Crystal; Space group; System; Method; Volume [Å³ per atom]; experimental value
AgCu; P4/mmm; -; EAM (force field); 14.9; -
NbTe4; P4/mcc; under biaxial strain of +1.5% in the (100) plane; MACE-MPA-0 (machine-learned potential); 30.1; unstrained NbTe4 (P4/mcc): volume 28.88 Å³/atom (diffraction)
C13H12N2O2; P-1; -; rVV10; 9.1; volume 10.06 Å³/atom (298 K, diffraction)
Mg2PbZn2Te5; I-4m2; -; PET-MAD-S 1.6 (machine-learned potential); 33.9; -
Ac2O3; P-3m1; under biaxial strain of -3% in the (0001) plane; PET-OMat-S (machine-learned potential); 18.1; unstrained Ac2O3 (P-3m1): volume 18.16 Å³/atom (diffraction)
HfFe2Pd9; P4/mmm; under biaxial strain of -1% in the (110) plane; PET-OMat-S (machine-learned potential); 15.0; -
BiO2; I41/amd; -; DFT (LDA); 17.8; BiO2 (P21/m): volume 23.80 Å³/atom (298 K, diffraction)
SnCd4S3Se2; R3m; -; DFT-r2SCAN; 28.2; -
Pb4GaTaO8; Cmmm; -; MACE-MPA-0 (machine-learned potential); 14.9; -
TaCu5; P-62m; under uniaxial strain of +3% in the [0001] direction; PET-MAD-S 1.6 (machine-learned potential); 12.9; -
Nb2Ti3V4; P-3m1; -; DFT-HSE06; 15.5; -
InGaSSe; Pmn21; under biaxial strain of +2% in the (001) plane; DFT-r2SCAN; 25.2; -